Mg3CaO4 (space group Pm-3m, #221); r²SCAN+rVV10; net magnetic moment 0.00 μB/atom
ordered AgAlTe0.5S1.5 (space group C2, #5); r²SCAN; shear modulus 19 GPa; Young's modulus 51 GPa
zinc-blende ZnSe (space group F-43m), face: (2 1 0); r²SCAN+rVV10; mean surface energy of the equilibrium shape 0.56 J/m²; share of the equilibrium shape on its main form of face 98 %; flatness of the equilibrium shape 1; elongation of the equilibrium shape 1; sphericity of the equilibrium shape 0.91; formation energy of a 5 nm particle -0.725 eV per atom; vs experiment: surface energy 0.6 J/m² ((110) face, fracture energy, fracture experiments)
InHf2 (space group I4/mcm, #140), (310) face; r²SCAN+rVV10; surface energy 1.86 J/m2
InCuGeS4 (space group I-4, #82); HSE06+D3; volume 20.6 Å³/atom
NbCu3O4 (space group Pnma, #62); r²SCAN; formation energy -1.44 eV/atom
W3Nb5 (space group P4/mmm, #123), (001) face; the study of adsorption in HSE06 (starting from r²SCAN's structures) (remark: on one of two sides that nearly tie); adsorption energy of O by HSE06 -2.06 eV; adsorption energy of N by HSE06 -3.08 eV; adsorption energy of N less that of O by HSE06 -1.019 eV
Ti2Ni (space group Fd-3m); LDA; volume 13.9 Å³/atom; vs experiment: volume 14.94 Å³/atom (diffraction)
AlGd3O (space group P4/mbm, #127); r²SCAN; largest atomic moment 7.08 μB; magnetisation 2.39 T; size of the spin polarisation at Fermi level 28 %; lead of parallel spins over the best other order 5 meV per magnetic atom
AlThGe (space group Cmcm, #63); r²SCAN; formation energy -0.61 eV/atom
Pd2BiTe2 (space group P63/mmc, #194), (0001) face; r²SCAN; surface energy 0.14 J/m2
Sc20O19 (space group I4/m); r²SCAN; bulk modulus 180 GPa
HfGd2N3 (space group C2/m, #12); r²SCAN; shear modulus 138 GPa; Young's modulus 334 GPa
Ti5Mg4AgO16 (space group P1, #1), (01-2) face; r²SCAN (remark: may be polar); surface energy 1.03 J/m2
SnBi2CaO6 (space group R3, #146); HSE06; volume 15.1 Å³/atom
Nd4Zr3TiO14 (space group R-3m); an optimally tuned hybrid (remark: 4f levels left out); calculated band gap 5.41 eV
rutile SnO2, (110) face; r²SCAN+rVV10; surface energy 1.57 J/m2
GaHg2CuTe4 (space group I-4, #82); derived from HSE06, and from the study of doping limits (r²SCAN, against HSE06's band edges); span between the two doping limits 0.66 eV
ZnNiTb (space group P-62m, #189), (11-21) face, slab: large; r²SCAN; adsorption energy of OH by r2SCAN -2.13 eV; adsorption energy of OOH by r2SCAN 1.86 eV; adsorption energy of OH less that of OOH by r2SCAN -3.988 eV
Sn3Cd6Sr2 (space group P-62m, #189); r²SCAN+rVV10; bulk modulus 48 GPa
Ga2SiSe (space group I-42d, #122); evGW0 from r²SCAN; least direct gap by evGW0 2.00 eV
SnRbTe2 (space group I4/mcm, #140); HSE06; calculated band gap 0.00 eV
Ag13Mg14 (space group Pm-3m, #221), (110) face; r²SCAN; surface energy 0.94 J/m2
M-YTaO4 (space group C2/c); HSE06; calculated band gap 5.75 eV; vs experiment: optical gap 5.0 eV (single crystal, absorption edge from Tauc plots of polarized transmittance)
In5La (space group Immm, #71); r²SCAN+rVV10; elongation of the equilibrium shape 1.01; flatness of the equilibrium shape 1.013; share of the equilibrium shape on its main form of face 43 %; mean surface energy of the equilibrium shape 0.76 J/m²; formation energy of a 5 nm particle -0.239 eV per atom; sphericity of the equilibrium shape 0.95
InCd4Ag7Ge4S16 (space group P1, #1); r²SCAN; formation energy -0.43 eV/atom
Ga2SiTe (space group I-42d, #122); r²SCAN with spin-orbit coupling; split-off energy of the valence edge in r2SCAN 0.434 eV; spin splitting at the valence edge in r2SCAN 0.000 meV; linear coefficient of the valence edge's spin splitting in r2SCAN 0.05 eV Å; share of Rashba's pattern in the valence edge's spins in r2SCAN 0.00 %; spin splitting at the conduction edge in r2SCAN 0.000 meV
HfMg16Ge8Si7N32 (space group Cm, #8); r²SCANh; net magnetic moment 0.00 μB/atom
BaMg2As2O8 (space group R-3, #148); HSE06; calculated band gap 5.76 eV
Bi7RuNi8Y8 (space group F-43m, #216); r²SCAN; density 8.58 g/cm³; energy above competing phases 130 meV/atom; cohesive energy 4.45 eV/atom
ν-DyBO3; r²SCAN; volume 11.1 Å³/atom
Pd6B (space group C2/c, #15), O(i); r²SCAN; binding energy of one added O atom -0.72 eV; volume that one added O atom takes up 13.1 Å³; change of the cell's net moment with one O atom added 0.00 μB